Calculated properties

crystal; symmetry; case; experiment; theory; remark; result
AgIn5; -; slab model of the (010) surface, about 13 Å thick; -; optB88-vdW; -; computed band gap E_g 0.0 eV
CoPd3; #123; -; CoPd3 (alloy, Fm-3m): ordered moment = 2 μB (for Co, neutron diffuse scattering); r²SCAN; -; "electronic density of states near the Fermi level (within about 0.2 eV) 0.938 states/eV per atom; average Fermi velocity 3.987 10⁵ m/s; near-E_F spin polarization -62.85 %; highest spin moment of any atom 2.267 μ_B"
Ruddlesden–Popper NaPrTiO4; -; -; -; r²SCAN; -; "electronic density of states near the Fermi level (within about 0.4 eV) 0.117 states/eV per atom; near-E_F spin polarization 98.73 %; highest spin moment of any atom 1.905 μ_B"
HfSnSe4; #164; In(Hf), 1 in 4; -; MACE-MPA-0+D3(BJ) (machine-learned potential); -; substitution energy 3.4 eV
Ni2CuAl2 (11-20); #160; 5.3 Å film; -; r²SCAN; -; surface energy per unit area 1.7 J/m2
Cu3Ag6Pd3Sn4; #8; -; -; r2SCAN+rVV10; doubtful: it includes the strain energy of another functional's geometry; mixing enthalpy with respect to Pmm2 Cu3Ag3Sn2 and Pmm2 Ag3Pd3Sn2 -14.01 meV per atom
PdZrWSe6; -; W(Se) (q = 0) (site 3 of 6) in a sheet, 27-atom cell; -; GGA-PBEsol; -; electronic density of states near the Fermi level (within about 0.4 eV) 0.321 states/eV per atom
Y8CoIn3; P63mc; neutral Y vacancy (site 2 of 4), 24-atom cell, from the pure elements; -; LDA; doubtful: it includes the strain energy of another functional's geometry; E_form 2.5 eV